{"formula": "YbTlSSe", "sg": "R3m", "xc": "DFT-PBE", "cell volume per atom [A^3/atom]": 26.2}
{"formula": "titanium orthosilicate", "sg": "No. 3", "xc": "MACE-MPA-0 (machine-learned potential)", "cell volume per atom [A^3/atom]": 16.1}
{"formula": "RbKW2O6", "sg": "Fm-3m", "xc": "PET-OMAD-S (machine-learned potential)", "cell volume per atom [A^3/atom]": 12.2}
{"formula": "AlSc₂", "sg": "No. 194", "xc": "DFT-PBEsol", "cell volume per atom [A^3/atom]": 20.7}
{"formula": "ordered Ga₀.₅Al₀.₅As", "sg": "No. 156", "xc": "DFT-PBEsol", "cell volume per atom [A^3/atom]": 22.8}
{"formula": "Zn2PBr", "sg": "R3m", "xc": "PBE+D3(BJ)", "cell volume per atom [A^3/atom]": 23.3}
{"formula": "HfCd₂O₄", "sg": "No. 55", "xc": "DFT-PBE", "cell volume per atom [A^3/atom]": 13.5}
{"formula": "ordered GaP₀.₄As₀.₆", "sg": "No. 44", "xc": "DFT-PBEsol", "cell volume per atom [A^3/atom]": 21.6}
{"formula": "dizirconium silicide", "sg": "No. 140", "xc": "DFT-PBEsol", "cell volume per atom [A^3/atom]": 18.8, "experiment": "volume 19.29 Å³/atom (diffraction)"}
{"formula": "Zn₃Na₂Te₄", "sg": "No. 215", "xc": "DFT-PBEsol", "cell volume per atom [A^3/atom]": 29.6}
{"formula": "ordered CdTe₀.₂₅S₀.₂₅Se₀.₅", "sg": "No. 6", "xc": "DFT-PBEsol", "cell volume per atom [A^3/atom]": 28.8}
{"formula": "Ag3Pt", "sg": "Pm-3m", "xc": "PET-OMAD-S (machine-learned potential)", "cell volume per atom [A^3/atom]": 16.1}